Hf2Ni12P7 in P-6 | DFT (PBEsol) | density of electronic states g(E) within roughly 0.4 eV on either side of the Fermi level 0.477 states/eV per atom
hcp Au | r2SCAN meta-GGA | cell parameter a 2.899 angstrom | c 4.847 angstrom | density 18.54 g/cc | average distance from each atom to its closest neighbor 2.899 angstrom | shortest interatomic contact 2.899 angstrom [observed: a = 2.9, c = 4.88 Å (diffraction); Au (fc cubic, Fm-3m): density = 19.3 g/cm³ (293 K)]
Co1 Fe1 Ni2 in P4/mmm | DFT (PBEsol) | density of electronic states g(E) within roughly 0.4 eV on either side of the Fermi level 0.845 states/eV per atom | spin polarization near EF -43.65 % | highest spin magnetic moment among all atomic sites 2.724 μ_B
Re1 S5 Se1 Ta2 in Cm, sheet, 2 ML | DFT-LDA (remark: doubtful) | electron work function 6.1 eV
C2 Mo1 Sc1, (11-20) film, thickness ≈ 8 Å, indices referred to the ordered cell, Lu substituted for the outermost Sc | HISS | calculated energy gap 0.0 eV
Al1 Fe1 Mn1 V1 in F-43m, tin substitutional on aluminum (Sn_Al), 1-in-8 replacement | r2SCAN meta-GGA (remark: doubtful: the cells may be in different spin or electronic states, so their differences needn't come from the stated change) | substitutional energy 1.5 eV
trigonal Te in P3121, (0001) surface, 4.0 Å film | BLYP (remark: doubtful) | electron work function 3.8 eV [observed: Te (A8, P3121): work function = 4.73 eV (thermionic)]
beta-ZnP2 in P21/c | HSE12 | calculated maximum gap around the Fermi energy 1.693 eV | calculated electronic gap between occupied and empty levels 1.693 eV [observed: band gap = 1.6 eV (beta, monoclinic, exciton optical spectroscopy)]